{"formula": "ilmenite-type ZnGeO3", "xc": "LDA", "mean electron mass [m_e]": 0.21}
{"formula": "Bi2O2S", "sg": "I4/mmm", "xc": "PBE+D3(BJ)", "volume [Å³/atom]": 17.9}
{"formula": "tetragonal PbTiO3", "case": "(001) in-plane biaxial strain of +1.6%", "xc": "PBEsol", "volume [Å³/atom]": 12.5, "measured": "unstrained PbTiO3 (P4mm): volume 12.62 Å³/atom (298 K, diffraction)"}
{"formula": "YSc2In3N6", "sg": "C2/m", "case": "(010) in-plane biaxial strain of +1.5%", "xc": "PW91", "calculated band gap [eV]": 1.69}
{"formula": "ordered W0.25Mo0.75S2", "sg": "Pmm2", "case": "(010) plane strained biaxially by +3%, remaining dimensions unchanged", "xc": "PBE+D3(BJ)", "energy relative to the unstrained cell [meV/atom]": 25.89, "mean in-plane stress, positive in tension [GPa]": 7.764}
{"formula": "ordered Ga0.5Al0.5P0.5Sb0.5", "sg": "P3m1", "case": "(0001) in-plane biaxial strain of +3%", "xc": "r²SCAN+rVV10", "volume [Å³/atom]": 25.7}
{"formula": "LiSnV2F9", "sg": "C2/c", "xc": "PBE+U", "largest spin moment on one atom [μB]": 1.910}
{"formula": "ordered Ta0.5Nb0.5N", "sg": "P-6m2", "xc": "PBEsol", "energy of formation [eV/atom]": -1.37}
{"formula": "NbNi4Sn", "sg": "F-43m", "case": "in the ZrNi4Sn lattice", "xc": "PBEsol", "mean distance to the nearest neighbour [Å]": 2.545, "mean distance from the Nb site to its 16 nearest neighbours [Å]": 2.864}
{"formula": "Ca2SnO4", "sg": "Pbam", "xc": "HSE06@PBE", "calculated smallest direct gap [eV]": 4.536, "measured": "band gap 5.05 eV"}
{"formula": "delta′-NbN", "xc": "PBE", "remark": "doubtful", "volume [Å³/atom]": 10.6, "measured": "volume 10.55 Å³/atom (diffraction)"}
{"formula": "In5Bi3", "sg": "I4/mcm", "case": "-2% uniaxial strain along [110]", "xc": "optB88-vdW", "density of states within about 0.4 eV of the Fermi level [states/eV per atom]": 0.475}
{"formula": "cubic NbC", "xc": "PBEsol", "density of states within about 0.2 eV of the Fermi level [states/eV per atom]": 0.360, "mean Fermi velocity [10⁵ m/s]": 8.177, "shear modulus (Hill average) [GPa]": 215.0, "Young's modulus (Hill average) [GPa]": 527.5, "elastic constant C11 [GPa]": 717.5, "elastic constant C12 [GPa]": 123.9, "measured": "shear modulus 167 GPa (average shear modulus), Young's modulus 580 GPa, C11 620 GPa (rock salt, single crystal), C12 200 GPa (rock salt, single crystal)"}
{"formula": "NaPSeTe", "sg": "P3m1", "case": "4.5 GPa", "xc": "PBE+D3", "volume [Å³/atom]": 28.1}
{"formula": "FeCoNi2", "sg": "Pmmm", "xc": "rev-vdW-DF2", "remark": "not the ground state", "calculated band gap [eV]": 0.00}
{"formula": "LiBr", "case": "sheet", "xc": "PBEsol", "electron affinity [eV]": 2.00}
{"formula": "rutile HfO2", "sg": "P42/mnm", "case": "+1% uniaxial strain along [110]", "xc": "PBE", "mean electron mass [m_e]": 0.73}
{"formula": "Al2Cu", "sg": "P-3m1", "case": "-2% biaxial strain in the (0001) plane", "xc": "r2SCAN", "lowest optical phonon at the zone centre (negative if imaginary) [cm⁻¹]": 155.9}
{"formula": "rock-salt KI", "xc": "PBEsol", "remark": "without LO-TO splitting", "top optical phonon [cm-1]": 99, "measured": "KI (Fm-3m): highest zone-centre phonon 101 cm⁻¹ (film, far-infrared transmission)"}
{"formula": "MgZnSn2O6", "sg": "R3", "case": "+3% biaxial strain in the (11-20) plane", "xc": "PBE", "remark": "doubtful", "hole mass (harmonic mean over directions) [m_e]": 2.370}
{"formula": "RhPt2Pd2Au3", "sg": "P2/m", "case": "(001) in-plane biaxial strain of -3%", "xc": "PET-OMat-S (machine-learned potential)", "volume [Å³/atom]": 15.7}
{"formula": "ordered CuAl0.5Ga0.5O2", "sg": "P-3m1", "xc": "LDA", "remark": "doubtful", "hole mass (harmonic mean over directions) [m_e]": 1.346}
{"formula": "Nb5Si3", "sg": "I4/mcm", "xc": "PBEsol", "density of states within about 0.4 eV of the Fermi level [states/eV per atom]": 0.427}
{"formula": "Ba2ZrTiO6", "sg": "Fm-3m", "xc": "LDA", "calculated band gap [eV]": 2.38, "measured": "Ba2ZrTiO6 (alloy, Pm-3m): band gap 3.3 eV (diffuse reflectance)"}